{"compound": "In2ZnZrN4", "space_group": "Pm, No. 6", "method": "MACE-MPA-0 (machine-learned potential)", "cell volume per atom [Å^3/atom]": 15.2}
{"compound": "MnP-type NiSi", "space_group": "Pnma", "method": "optB88-vdW", "remark": "doubtful: it includes the strain energy of another functional's geometry", "ΔH_f [eV per atom]": -0.42, "measured": "formation enthalpy -86.3 kJ/mol"}
{"compound": "CaZnOS", "space_group": "P63mc, No. 186", "system": "-0.75% strain applied along the [11-20] axis", "method": "r2SCAN", "cell volume per atom [Å^3/atom]": 17.2}
{"compound": "Pb4S3Se", "space_group": "Pmmm", "method": "LDA", "calculated band gap E_g [eV]": 0.00}
{"compound": "SrSbO2Cl", "space_group": "Cmcm, No. 63", "method": "PBEsol", "compression modulus [GPa]": 54}
{"compound": "MoNbW2C2", "space_group": "Pm, No. 6", "method": "LDA", "remark": "doubtful: it includes the strain energy of another functional's geometry", "ΔH_f [eV per atom]": -0.23}
{"compound": "AlB2-type HfB2", "method": "WC", "remark": "without LO-TO splitting", "ω_max(Γ) [cm-1]": 815}
{"compound": "Mg3Zn4Te7", "space_group": "R3m, No. 160", "method": "PET-OMat-S (machine-learned potential)", "lowest optical-branch frequency at the BZ center (negative for an imaginary mode) [cm-1]": 19.86, "directionally averaged lattice thermal conductivity κ_L at 300 K [W/m·K]": 7.387, "κ_ph(300 K) perpendicular to the c axis [W/m·K]": 7.323, "c-axis component of the lattice thermal conductivity tensor at 300 K [W/m·K]": 7.516, "average lattice thermal conductivity of the isotopically pure crystal at 300 K [W/m·K]": 7.591}
{"compound": "BaY2O3", "space_group": "C2/m", "method": "PBEsol+U+SOC", "electronic density of states near the Fermi level (within about 0.4 eV) [states/eV per atom]": 0.356}
{"compound": "GeSnO3", "space_group": "R-3, No. 148", "system": "at the lattice parameters of CdSnO3", "method": "r2SCAN", "calculated band gap E_g [eV]": 1.31}
{"compound": "RbK2TlI4", "space_group": "P2/m, No. 10", "method": "HSE06", "compression modulus [GPa]": 11}
{"compound": "costibite CoSbS", "space_group": "Pmn21, No. 31", "method": "PET-OMat-S (machine-learned potential)", "remark": "without LO-TO splitting", "ω_max(Γ) [cm-1]": 332}